1. ScZrRuGa (110) [P4mm], 4.6 Å thick film: rev-vdW-DF2 electron work function 4.07 eV
2. AlB2-type uranium diboride (10-11), 11.0 Å thick film: DFT (PBEsol) electron work function 3.36 eV [lab value: UB2 (P6/mmm): work function = 3.3 eV (extrapolated to 0 K from linear high-temperature dependence)]
3. Sr4Mg3Ag (110) [P4/mmm], 14.3 Å thick film: DFT (PBEsol) electron work function 2.85 eV
4. Ti5VGa6 (001) [Immm], 5.8 Å thick film: HSE06 hybrid DFT electron work function 4.25 eV
5. orthorhombic CoSe2 [Pnnm], (010) surface, 8.6 Å film: BEEF-vdW electron work function 5.42 eV
6. NpS2 (001) [P4/nmm], 7.5 Å thick film: HSE06 hybrid DFT electron work function 5.18 eV
7. ScRu2Bi (110) [Fm-3m], 6.8 Å thick film: mBEEF electron work function 4.06 eV
8. Hf5In (10-10) [P-62m], 18.8 Å thick film: BEEF-vdW electron work function 3.52 eV
9. SrZnSi (11-20) [P6_3/mmc], 6.4 Å thick film: r2SCAN+D3(BJ) electron work function 3.66 eV
10. CuTiGe (010) [Pnma], 3.8 Å thick film: r2SCAN+SOC electron work function 4.25 eV
11. Ti3In2Se6 (010) [C2/m], 10.6 Å thick film: DFT (PBEsol) electron work function 4.35 eV
12. VTe3 [P2_1/m], two-dimensional (2D) nanosheet, thickness 1 layer: optPBE-vdW electron work function 4.88 eV
13. Ru2RhAl3 (10-10) [P-3m1], 10.9 Å thick film: r2SCAN meta-GGA electron work function 4.47 eV
14. Ru2IrO6, film with its surfaces parallel to the (0001) planes, thickness ≈ 8 Å, indexed as {111} in the underlying cubic cell, Se substituted for the outermost O: DFT-LDA electron work function 5.17 eV
15. Sr3Cu2Ge3 [Cmcm], (110) surface, 7.9 Å film: HSE06 hybrid DFT electron work function 2.98 eV
16. UCuGa (10-10) [P6_3/mmc], 4.0 Å thick film: DFT (PBEsol) electron work function 4.61 eV
17. ScZrPtPd (110) [F-43m], 9.3 Å thick film: DFT (PBEsol) electron work function 3.68 eV
18. D019 TiCo3 [P63/mmc], (10-10) surface, 8.7 Å film: r2SCAN meta-GGA (remark: doubtful) electron work function 4.25 eV
19. TiFeSi (010) [Pnma], 9.7 Å thick film: DFT (PBEsol) electron work function 4.70 eV
20. FeIr4Rh3 (010) [C2/m], 4.0 Å thick film: optB88-vdW electron work function 4.54 eV
21. Au3Cu2Zn3 (10-10) [P-62m], 12.1 Å thick film: DFT (PBEsol) electron work function 4.59 eV
22. Ti2Ge (11-20) [P6_3/mmc], 13.4 Å thick film: r2SCAN+D3(BJ)+SOC (remark: doubtful) electron work function 4.28 eV
23. Nb2W, film with its surfaces parallel to the (001) planes, ~10 Å thick, outermost Nb replaced by Si: DFT-LDA electron work function 4.74 eV
24. RhSn4 [P4/nbm], (101) surface, 8.5 Å film: HSE06 hybrid DFT electron work function 4.44 eV
25. VNi2Te3 [P2_1/m], two-dimensional (2D) nanosheet, 2L: SOGGA electron work function 4.56 eV
26. Ag4In5, (100) film, about 10 Å thick: TM electron work function 4.10 eV
27. Sc2Ge [P4/nmm], (100) surface, 10.1 Å film: HSE03 electron work function 3.25 eV
28. Ti2IrSi2 (100) [P4/mbm], 12.2 Å thick film: DFT (PBEsol) electron work function 4.26 eV
29. TaNb2 (001) [I4/mmm], 14.8 Å thick film: r2SCAN meta-GGA electron work function 3.61 eV
30. Pd2CuSn4 (10-11) [R-3m], 3.7 Å thick film: HSE06 hybrid DFT electron work function 4.36 eV
31. Y2C (diyttrium carbide) [Fd-3m], (001) face, 12.8 Å thick film: HSE06 hybrid DFT electron work function 2.84 eV [lab value: Y2C (R-3m): work function = 2.9 eV (polycrystal, photoelectron spectroscopy)]
32. UPt [Cmcm], (001) surface, 6.0 Å film: DFT (PBEsol) electron work function 3.72 eV